Computed values

compound; symmetry; system; measured; functional; remark; result
MnFe₂PtB₂ (manganese iron platinum boride); I4₁md; -; -; r2SCAN; -; "transport spin polarization for the optimal current direction 28 %; maximum altermagnetic spin splitting 0.62 eV; mean altermagnetic band splitting 0.146 eV; E(lowest non-altermagnetic order) − E(lowest altermagnetic order) 25.7 meV per magnetic atom"
lithium hydride (LiH); F-43m; -; "LiH (Fm-3m): cohesive energy 112.1 kcal/mol; LiH (cubic, Fm-3m): density 0.78 g/cm³ (298 K)"; r²SCAN+rVV10; -; "D_calc 0.67 g/cm^3; energy relative to the most stable decomposition products 55 meV per atom; cohesive energy per atom 2.40 eV/atom"
MoN9; I4/m; (310) surface; -; r2SCAN; -; γ_surf 0.0 J/m²
Nb₂SeS₂; C222₁; -; -; r²SCAN+rVV10; -; enthalpy of formation -1.3 eV/atom
Cu3Nb2N3S; Cmcm; -; -; r²SCAN+rVV10; -; "D_calc 7.18 g/cm^3; energy relative to the most stable decomposition products 285 meV per atom; cohesive energy per atom 5.29 eV/atom; total DOS at the Fermi energy 0.27 per eV per atom"
Mn₂Fe₂OsF₁₅ (manganese iron osmium fluoride); Cc; -; -; r²SCAN+U; -; enthalpy of formation -2.5 eV/atom
ScZrTaN₄ (scandium zirconium tantalum nitride); P4₁22; no spin; -; r2SCAN; -; volume 13 Å3/atom
CrMnAlC; Pmma; -; -; r2SCAN; -; "D_calc 5.35 g/cm^3; energy relative to the most stable decomposition products 20 meV per atom; cohesive energy per atom 4.63 eV/atom; total DOS at the Fermi energy 0.37 per eV per atom"
Ni₂InGaO₅ (nickel indium gallium oxide); P-1; -; -; r²SCAN+U; -; magnetic moment per atom 0.1 μB/atom
Pb₂InSbTe₄; R-3m; -; -; HSE06; -; theoretical E_gap 0.0 eV
ZrRuO₄ (zirconium ruthenium oxide); P2/m; -; -; r2SCAN; -; "maximum atomic magnetic moment μ_max 1.00 Bohr magnetons; magnetization 0.03 T; magnitude of the spin polarisation P at the Fermi energy 12 %"
Rb₂PbAc₆SnTe₆; Fm-3m; -; -; HSE06; -; theoretical E_gap 0.0 eV
La-Pd-Cu compound LaPdCu₂; Cmcm; -; -; r²SCAN+rVV10; -; enthalpy of formation -0.4 eV/atom
BaSn₂As₂ (barium tin arsenide); P6₃/mmc; -; -; r²SCAN+rVV10; -; enthalpy of formation -0.6 eV/atom
majindeite (Mg₂Mo₃O₈); -; -; -; r²SCAN+U; -; enthalpy of formation -2.3 eV/atom
MgZrN2; I41/amd; -; -; r2SCAN; -; bulk modulus B0 198 GPa
GaCl₂F; C2/m; -; -; r²SCAN+rVV10; -; "D_calc 3.21 g/cm^3; energy relative to the most stable decomposition products 46 meV per atom; cohesive energy per atom 3.48 eV/atom"
AgNi₂N₄F₅; I4/mmm; -; -; r²SCAN+rVV10; -; "G 13 GPa; Young modulus 32 GPa"
Mn-Fe-Co compound Mn₂FeCo; P4/mmm; -; -; r2SCAN; -; enthalpy of formation 0.0 eV/atom
Cs2KOsO6; Fmm2; -; -; r2SCAN; the magnetic order is undecided; "maximum atomic magnetic moment μ_max 0.80 Bohr magnetons; magnetization 0.06 T; FM stabilisation energy against the most favourable competing order 0.0 meV per magnetic atom"
BAsF₆; P-1; -; -; r²SCAN+rVV10; -; magnetic moment per atom 0.0 μB/atom
rock salt strontium monotelluride; Fm-3m; -; smallest direct gap 3.6 eV (optical spectroscopy); r2SCAN; -; theoretical E_gap 2.2 eV
BaYGe₂ (barium yttrium germanide); Cmcm; -; -; r2SCAN; -; magnetic moment per atom 0.0 μB/atom
W-Ga compound WGa; P4/nmm; -; -; r2SCAN; -; volume 15 Å3/atom
Y₂RuO₅ (yttrium ruthenium oxide); C2/m; -; -; r2SCAN; the magnetic order is undecided; "maximum atomic magnetic moment μ_max 1.17 Bohr magnetons; magnetization 0.00 T; FM stabilisation energy against the most favourable competing order -1 meV per magnetic atom"
Mn3O5; P-1; -; -; r²SCAN+U; -; bulk modulus B0 160 GPa
CrTeBr; I41md; -; -; r²SCAN+rVV10; -; volume 26 Å3/atom
FeTe2; C2/m; -; -; r²SCAN+rVV10; the magnetic order is undecided; magnetic moment per atom 0.2 μB/atom
Sn₃O₅Te; P-62m; -; -; r²SCAN+rVV10; -; volume 21 Å3/atom
ordered Hg₀.₂₅Cd₀.₇₅S; Pm-3m; -; -; r²SCAN+rVV10; -; bulk modulus B0 86 GPa
MnGaSi (manganese gallium silicide); Pmma; -; -; r2SCAN; -; "maximum atomic magnetic moment μ_max 2.31 Bohr magnetons; magnetization 0.60 T; magnitude of the spin polarisation P at the Fermi energy 41 %; FM stabilisation energy against the most favourable competing order 12 meV per magnetic atom"
Sc₃WN₅ (scandium tungsten nitride); C2/m; -; -; r2SCAN; -; magnetic moment per atom 0.0 μB/atom